DFT results

Crystal	Space group	Theory	Mean atomic volume [Å³/atom]	lab value
tetragonal GeBi2Te4	I-4m2	PBEsol	32.2	GeBi2Te4 (R-3m): volume = 29.61 Å³/atom (diffraction)
MnZn2Te3	Cm	PET-OMat-S (machine-learned potential)	30.2	-